We ran r2SCAN on ordered Sn₀.₅Ge₀.₅S₀.₅Te₀.₅ in Cm and found that its volume is 27.1 Å³/atom. We ran PET-OMAD-S+D3(BJ) (machine-learned potential) on As₂SnSe₅ in P1 and found that its volume is 26.2 Å³/atom. When SrAlInSnO₆ in R3 is calculated with MACE-MPA-0 (machine-learned potential), the volume is 12.6 Å³/atom. When nickel(II) orthosilicate spinel (ε_biax = -0.8% in the (110) plane) is calculated with r²SCAN+rVV10, the volume is 9.1 Å³/atom. In the lab, unstrained Ni2SiO4 (Fd-3m) shows a volume of 9.30 Å³/atom (296 K, diffraction). When PtAgGa₆ in P6̄m2 is calculated with PBEsol, the volume is 17.0 Å³/atom. When germanium oxide (GeO₂) in Pna2₁ (under uniaxial strain of +1% in the [100] direction) is calculated with HSE06, the volume is 16.3 Å³/atom. In the lab, unstrained GeO2 (P42/mnm) shows a volume of 9.23 Å³/atom (diffraction). We ran GFN1-xTB (tight binding) on InGa₂P₂As in I4̄m2 and found that its volume is 23.7 Å³/atom. When cubic germanium monoselenide is calculated with r2SCAN (remark: doubtful: the cell's symmetry or starting geometry may have kept it from a lower structure), the volume is 22.2 Å³/atom. In the lab, GeSe (Pnma) shows a volume of 22.57 Å³/atom (diffraction).